MS2 gives wurtz-stannite Cu2CdSiS4 a calculated least direct gap of 1.31 eV. Experimentally, it has an optical gap of 2.52 eV (at an unstated temperature, by diffuse reflectance spectroscopy).
DFT-PBEsol gives bowieite (rhodium sesquisulfide) a lattice constant a of 8.416 Å, a lattice constant b of 5.961 Å and a lattice constant c of 6.096 Å. As measured, it has a = 8.462, b = 5.985, c = 6.138 Å (diffraction, on the paper's own axes).
r²SCAN0 predicts that Pb2MnO4 [P-421c] has a lattice constant a of 12.835 Å and a lattice constant c of 5.079 Å. Experimentally, it has a = 12.773, c = 5.142 Å (diffraction).
OFR2 predicts that 2H-zinc sulphide has a bulk modulus of 80 GPa. Experiment gives it a bulk modulus of 76 GPa (single crystal).
BEEF-vdW predicts that MgCu2-type ScNi2 has a magnetic moment of 0.00 μB/atom.
r²SCAN+D3 predicts that tetragonal potassium dioxide [I4/mmm] has a formation energy of -0.99 eV/atom. In experiments on it, the formation enthalpy is -284.5 kJ/mol (tetragonal, 298 K).
r²SCAN+U, Reuss's bound, as under hydrostatic pressure predicts that manganese metasilicate [P21/c] has a bulk modulus of 69 GPa. Experimentally, it has a bulk modulus of 102 GPa (clinopyroxene P21/c).
PBE0 predicts that cesium thiocyanate [Pnma] has a volume of 28.0 Å³/atom. Experimentally, it has a volume of 26.31 Å³/atom (diffraction).
hybrid DFT (HSE06) gives perovskite dysprosium orthoferrite a formation energy of -2.77 eV/atom. When it is measured, the formation enthalpy is -1379 kJ/mol (compiled experimental thermochemistry).
PBE+U predicts that sodalite-type Ca4Al6WO16 [I-43m] has an isotropic shear modulus of 34.3 GPa, an isotropic Young's modulus of 90.3 GPa, an isotropic Poisson's ratio of 0.316, an elastic constant C11 of 106 GPa, an elastic constant C12 of 69.3 GPa and an elastic constant C13 of 69.3 GPa.
r²SCAN-L gives Cs2Hg3S4 [Ibam] a volume of 30.1 Å³/atom. When Cs2Hg3S4 (Ibam) is measured, the volume is 29.19 Å³/atom (293 K, diffraction).
PBE+D3 predicts that Ba3Dy2P4S16 [Pbcn] has a volume of 24.2 Å³/atom. In the lab, it shows a volume of 24.72 Å³/atom (293 K, diffraction).
DFT (LDA) gives Sc3CrO6 [R-3] a volume of 10.8 Å³/atom.
hybrid DFT (HSE06) gives aragonite calcium carbonate [Pnma] (remark: of the electrons alone, at long wavelengths) a refractive index of 1.62 and a birefringence of 0.147. When it is measured, the refractive index is 1.63 (aragonite, at 589 nm, single value) and the size of the birefringence is 0.156 (aragonite, at 589 nm).
r²SCAN+rVV10 predicts that SrAl2O4 [P21] has a volume of 13.5 Å³/atom. As measured, it has a volume of 13.71 Å³/atom (diffraction).
vdW-DF3-opt2 gives perovskite praseodymium scandate a volume of 13.1 Å³/atom. In experiments on it, the volume is 13.01 Å³/atom (298 K, diffraction).
hybrid DFT (HSE06) gives CsNbB2O6 [Pmn21] (geometry optimized with r2SCAN) a calculated band gap of 4.82 eV.
DD-r²SCANH with spin-orbit coupling predicts that Cs2In2(Te4O10)(TeO3)2 [P-1] (geometry optimized with r2SCAN) has a calculated least direct gap of 5.66 eV.
B3LYP predicts that galena (PbS) [Fm-3m] (on the r2SCAN+rVV10 structure) has a calculated band gap of 1.28 eV. When it is measured, the band gap is 0.41 eV (powder, diffuse reflectance).
revTPSS gives NaCaB5O6(OH)6·5H2O [P-1] a lattice constant a of 6.702 Å, a lattice constant b of 8.890 Å, a lattice constant c of 12.942 Å, a cell angle α of 105.13 degrees, a cell angle β of 90.35 degrees and a cell angle γ of 109.54 degrees.
OFR2 predicts that calcium iodide [P-3m1] has a calculated least direct gap of 4.47 eV.
revTPSS gives NaAlGe [P4/nmm] a formation energy of -0.22 eV/atom.
revPBE predicts that hexagonal tantalum diboride has an elastic constant C33 of 428 GPa, an elastic constant C44 of 200 GPa and an elastic constant C66 of 220 GPa.
DFT-PBEsol predicts that KAg2SbS3 [P-1] has a calculated band gap of 1.50 eV.
PBE0 predicts that Pd2ZrGa [Fm-3m] has a formation energy of -0.88 eV/atom.
vdW-DF3-opt2 predicts that orthorhombic Ruddlesden–Popper La4310 [Cmce] has a formation energy of -2.59 eV/atom.
DFT-PBEsol gives CsPbI2Br [Pnma] a formation energy of -1.10 eV/atom.
MS2 gives powellite (calcium molybdate) (remark: without LO-TO splitting) a highest zone-center phonon of 888 cm-1. When CaMoO4 (I41/a) is measured, the highest zone-centre phonon is 879 cm⁻¹ (spontaneous Raman).
HISS gives Cs2Hg6S7 [P42nm] (on the r2SCAN+rVV10 structure) a calculated least direct gap of 1.91 eV. As measured, Cs2Hg6S7 (P42nm) has a band gap of 1.63 eV (tetragonal).
r²SCAN+D4 gives Ba2GdNbO6 [I4/m] a lattice constant a of 5.979 Å and a lattice constant c of 8.549 Å. In the lab, it shows a = 5.996, c = 8.515 Å (powder, 295 K, combined synchrotron X-ray and neutron Rietveld refinement).
hybrid DFT (HSE06) predicts that potassium trihydrogen selenite [Pbcn] (after r2SCAN+rVV10 structural relaxation) has a calculated band gap of 6.09 eV. When it is measured, the optical gap is 4.88 eV (single crystal, 293 K, optical absorption edge).
G0W0@HSE06 gives α-InCl [P213] (on the r2SCAN+rVV10 structure) a calculated band gap of 3.37 eV.